{"compound": "Pd", "method": "EAM (force field)", "bulk modulus [GPa]": 195, "experiment": "bulk modulus 180.8 GPa (298 K, isothermal)"}
{"compound": "ordered Sn₀.₂Si₀.₈C", "space_group": "Imm2, No. 44", "method": "PET-OMAD-S (machine-learned potential)", "bulk modulus [GPa]": 193}
{"compound": "AlGa₅PAs₅", "space_group": "Pm, No. 6", "method": "GFN1-xTB (tight binding)", "bulk modulus [GPa]": 57}
{"compound": "Pb3Si5", "space_group": "Amm2", "method": "MACE-MPA-0 (machine-learned potential)", "bulk modulus [GPa]": 46}
{"compound": "TiWC", "space_group": "P3m1", "method": "PET-OMat-S (machine-learned potential)", "bulk modulus [GPa]": 224}
{"compound": "Ti₂PbSrO₆", "space_group": "Fm-3m, No. 225", "method": "PBEsol", "bulk modulus [GPa]": 189}
{"compound": "CaY₂Se₄", "space_group": "Fd-3m, No. 227", "method": "PBEsol", "bulk modulus [GPa]": 52}
{"compound": "Sn3GeO8", "space_group": "P2/m", "method": "rigid-ion Morse (force field)", "bulk modulus [GPa]": 229}
{"compound": "ordered Hf₀.₅Zr₀.₅", "space_group": "R-3m, No. 166", "method": "PBE", "bulk modulus [GPa]": 102}
{"compound": "PdCoFe", "space_group": "P3m1, No. 156", "method": "EAM (force field)", "bulk modulus [GPa]": 165}
{"compound": "InScO3", "space_group": "R32", "method": "MACE-MPA-0 (machine-learned potential)", "bulk modulus [GPa]": 160}
{"compound": "ZnHgS2", "space_group": "P-4m2", "method": "Stillinger-Weber (force field)", "bulk modulus [GPa]": 77}
{"compound": "ordered Sn₀.₂₅Ge₀.₂₅Si₀.₅O₂", "space_group": "Pmmm, No. 47", "method": "MACE-MPA-0+D3(BJ) (machine-learned potential)", "bulk modulus [GPa]": 235}
{"compound": "Zn₂ScAu", "space_group": "Fm-3m, No. 225", "method": "PBE", "bulk modulus [GPa]": 100}
{"compound": "ZnAlPS", "space_group": "R3m", "method": "PET-OMAD-S (machine-learned potential)", "bulk modulus [GPa]": 78}
{"compound": "CuAu-ordered In₀.₅Ga₀.₅Sb", "method": "vdW-DF", "bulk modulus [GPa]": 34}
{"compound": "SnPbI₆", "space_group": "R3, No. 146", "method": "PET-OMat-S+D3(BJ) (machine-learned potential)", "bulk modulus [GPa]": 12}
{"compound": "Ba2SnRuO6", "space_group": "Fm-3m", "method": "SevenNet-l3i5 (machine-learned potential)", "bulk modulus [GPa]": 149}
{"compound": "Al₇Sn", "space_group": "P4/mmm, No. 123", "method": "PBE", "bulk modulus [GPa]": 63}
{"compound": "ordered In₀.₅Ga₀.₅Se", "space_group": "R3m, No. 160", "method": "PBE+D3", "bulk modulus [GPa]": 30}
{"compound": "Co₂PdPt", "space_group": "C2/m, No. 12", "method": "SevenNet-0 (machine-learned potential)", "bulk modulus [GPa]": 184}
{"compound": "ZnO", "space_group": "F-43m", "method": "PBEsol+D3(BJ)", "bulk modulus [GPa]": 152, "experiment": "ZnO (hexagonal, P63mc): bulk modulus 143.5 GPa (single crystal, 293 K, Reuss value from single-crystal elastic constants)"}
{"compound": "TaZr₃C₄", "space_group": "R-3m, No. 166", "method": "PET-OMat-S (machine-learned potential)", "bulk modulus [GPa]": 238}
{"compound": "Co₇Mn", "space_group": "P4/mmm, No. 123", "method": "MEAM (force field)", "bulk modulus [GPa]": 193}
{"compound": "YB6", "space_group": "Pm-3m", "method": "MACE-MPA-0 (machine-learned potential)", "bulk modulus [GPa]": 168, "experiment": "bulk modulus 165.9 GPa (cubic CaB6-type, 300 K, synchrotron X-ray diffraction in diamond anvil cell)"}
{"compound": "Mo₂K₃O₇I", "space_group": "P6₃/mmc, No. 194", "method": "PET-OMat-S (machine-learned potential)", "bulk modulus [GPa]": 22}
{"compound": "Al2NP", "space_group": "R3m", "method": "LDA", "bulk modulus [GPa]": 117}
{"compound": "ScInN2", "space_group": "Cmmm", "method": "PET-OMat-S (machine-learned potential)", "bulk modulus [GPa]": 178}
{"compound": "Ga2TeSe", "space_group": "P-6m2", "method": "PBE+D3(BJ)", "bulk modulus [GPa]": 30}
{"compound": "W", "method": "PET-OMat-S (machine-learned potential)", "bulk modulus [GPa]": 294, "experiment": "bulk modulus 308 GPa (bcc, earlier compression experiment)"}
{"compound": "TaV₄C₅", "space_group": "I4/mmm, No. 139", "method": "MACE-MPA-0 (machine-learned potential)", "bulk modulus [GPa]": 323}
{"compound": "ordered Hf₀.₂₅Zr₀.₂₅Ti₀.₅N", "space_group": "Cccm, No. 66", "method": "MACE-MPA-0 (machine-learned potential)", "bulk modulus [GPa]": 256}